DFT results

[r2SCAN+rVV10] tetragonal RbInS₂ in I4̄2d, #122: computed band gap = 2.33 eV
[r2SCAN+U+rVV10] MnTiI2Cl2 in P-3m1: energy of formation = -1.33 eV per atom
[PBE+D3] monoclinic H₂OI₃Cl in P2₁, #4: net moment = 0.00 μB per atom
[r2SCAN meta-GGA] tetragonal Ti₂Al₅Si in P4̄m2, #115: density = 3.55 g/cm³, energy above competing phases = -4 meV/atom, cohesive energy = 4.44 eV/atom, states at Fermi level = 0.27 per eV per atom
[r2SCAN meta-GGA] BaGeF6 in R-3m: volume = 13.9 Å³ per atom [experiment: volume = 13.63 Å³/atom (diffraction)]
[r2SCAN meta-GGA] Mo6Ir in R-3: energy of formation = 0.01 eV per atom
[PBEsol+DMFT at 600 K, paramagnetic] tetragonal Cs₂AgMgF₆ in P4/mmm, #123, double counting: following, kelvin: 600: lasting local moment by DMFT = 0.9 μB, largest instantaneous local moment along one axis by DMFT = 0.94 μB
[r2SCAN meta-GGA] hexagonal Nb₂NH in P6₃/mmc, #194: computed band gap = 0.00 eV
[r2SCAN meta-GGA] LiY2Ir3 in P63/mmc: net moment = 0.00 μB per atom
[r2SCAN meta-GGA] cubic SrRh₂H₆ in Fd3̄m, #227: density = 5.89 g/cm³, cohesive energy = 3.36 eV/atom, states at Fermi level = 0.24 per eV per atom
[HSE06 hybrid DFT] orthorhombic TlU₂O₆ in Cmme, #67: band gap by HSE06 = 2.83 eV
[r2SCAN meta-GGA] monoclinic Ca₂NbWO₆ in P2₁/c, #14: energy of formation = -2.81 eV per atom
[HSE06 hybrid DFT] hexagonal TbBS₃ in P6₃/m, #176 (remark: 4f levels left out): computed least direct gap = 2.86 eV
[r2SCAN with spin-orbit coupling] chalcopyrite CuGaTe₂, temperature: 300, doping: 20: conductivity mass with 10²⁰ electrons per cm³ at 300 K = 0.28 mₑ, peak power factor with electrons at 300 K for 10 fs = 8.7 μW/(cm K²), peak power factor with electrons at 300 K for 10 fs along the best axis = 9.3 μW/(cm K²), conductivity mass with 10²⁰ holes per cm³ at 300 K = 0.47 mₑ, peak power factor with holes at 300 K for 10 fs = 5.0 μW/(cm K²), peak power factor with holes at 300 K for 10 fs along the best axis = 5.0 μW/(cm K²)
[r2SCAN+rVV10] monoclinic Ta₂NbCl₇ in C2/m, #12: net moment = 0.00 μB per atom
[r2SCAN meta-GGA] hexagonal Ce₂GdSi₆ in P6/mmm, #191: bulk modulus = 89 GPa
[DFT (PBE)] monoclinic FePO₄ in Cc, #9: density = 2.34 g/cm³, cohesive energy = 5.31 eV/atom [experiment: FePO4 (α, trigonal, P3121): density = 3.02 g/cm³]
[DFT (PBE)] Hf5IrAu4 in P4/n: volume = 19.5 Å³ per atom
[r2SCAN meta-GGA] cubic Rb₂TlReO₆ in Fm3̄m, #225: computed band gap = 1.42 eV
[r2SCAN meta-GGA] monoclinic Bi₂O₂(SeO₃) in Cc, #9: energy of formation = -1.17 eV per atom [experiment: Bi2O2(SeO3) (Aem2): formation enthalpy = -884.5 kJ/mol (298.15 K, determinations scatter widely, none recommended, decomposition vapour pressure)]
[r2SCAN+rVV10] cubic Cs₂NaSbBr₆ in Fm3̄m, #225: net moment = 0.00 μB per atom
[r2SCAN+U] MnTi6TeO16 in Pmmm: largest atomic moment = 4.01 μB, magnetisation = 0.00 T, lead of parallel spins over the best other order = -9 meV per magnetic atom
[r2SCAN+rVV10] triclinic Ag₃Au₅S₄ in P1̄, #2: volume = 21.3 Å³ per atom
[DFT (PBE)] PdCr2O6 in P42/mnm: density = 5.66 g/cm³, energy above competing phases = 90 meV/atom, cohesive energy = 4.80 eV/atom, states at Fermi level = 0.12 per eV per atom